Computed values

1. monoclinic CrYO4F [P21/c, no. 14]: DFT-HSE06 theoretical energy gap 3.9 eV
2. tetragonal ordered Cd0.2Zn0.8S [I-4, no. 82]: DFT-HSE06 theoretical energy gap 3.1 eV [experiment: Cd0.2Zn0.8S (alloy, F-43m): band gap 3.25 eV (film, 190 nm, optical absorption)]
3. CuAu-ordered In0.5Ga0.5P [P-4m2, no. 115]: DFT-HSE06 theoretical energy gap 1.8 eV [experiment: In0.5Ga0.5P (alloy): band gap 1.99 eV (13 K, direct)]
4. Cd2SnSiAs4 [I-4]: DFT-HSE06 theoretical energy gap 0.9 eV
5. tetragonal ordered In0.2Al0.8Sb [I-4, no. 82]: DFT-r2SCAN theoretical energy gap 1.5 eV
6. rhombohedral CaMg6HfB6O18 [R-3, no. 148]: DFT-HSE06 theoretical energy gap 6.0 eV
7. orthorhombic SmP3O9 [C2221, no. 20]: DFT-HSE06 (remark: 4f levels left out) theoretical energy gap 7.5 eV
8. chalcopyrite BeGeP2: DFT-HSE06 theoretical energy gap 1.6 eV